Simulation summary

FeTa2Zn3 [R-3m] was studied in PBEsol+DMFT (remark: not the ground state), where its maximum long-time d-shell magnetic moment in the paramagnetic phase equals 1.008 μ_B, its highest instantaneous on-site magnetic moment of the d electrons equals 1.971 μ_B and its quasiparticle mass enhancement factor m*/m_b equals 1.670. BrCl3I4Se4 [P1] was studied in r2SCAN+D3(BJ), where its ρ_calc equals 3.797 g/cm³, its mean distance to the closest neighbouring atom equals 2.474 angstrom, its unit-cell edge length a equals 8.042 angstrom, its unit-cell parameter b equals 8.282 angstrom, its lattice constant c equals 8.493 angstrom and its average distance between each Cl atom and its closest neighbour equals 2.392 angstrom. Within hybrid DFT (HSE06), wurtzite CdSe [P63mc] (-1% biaxial strain in the (11-20) plane) is found to have a computed energy gap of 1.58 eV. In experiments on unstrained CdSe (P63mc), the band gap is 1.74 eV (300 K). Within rVV10, AlCl2InO2 [Pmm2] is found to have a maximum phonon frequency at Γ (simulation cell) of 699.5 cm^-1. Hf4Al2CB [P-3m1] was studied in DFT (r2SCAN), where its electron-phonon resistivity at 300 K equals 39.5 μΩ-cm. inverse perovskite InNSc3 was studied in BEEF-vdW, where its atomic volume equals 18.0 Å^3/atom. In the lab, InNSc3 (Pm-3m) shows a volume of 17.60 Å³/atom (diffraction). Pb3S3SeSn [Pmmm] was studied in mBEEF, where its atomic volume equals 26.9 Å^3/atom. Within DFT (PBEsol), Bi2TeS3 [P1] is found to have a computed energy gap of 0.51 eV.